| compound | symmetry | case | theory | remark | total magnetic moment per atom [Bohr magnetons per atom] | expt. |
|---|---|---|---|---|---|---|
| Fe6SnGe | P4/mmm, tetragonal | - | LDA | - | 1.52 | - |
| D022 VPt3 | I4/mmm | +2% biaxial strain in the (100) plane | r2SCAN | - | 0.27 | unstrained VPt3 (I4/mmm): saturation moment per atom 0.025 μB (4.2 K, high-field magnetization to 150 kOe) |
| Mo2InGaO6 | Pm, monoclinic | - | PBEsol+SOC | - | 0.39 | - |
| FePd2Al3 | P-3m1, trigonal | - | r2SCAN | not the ground state | 0.29 | - |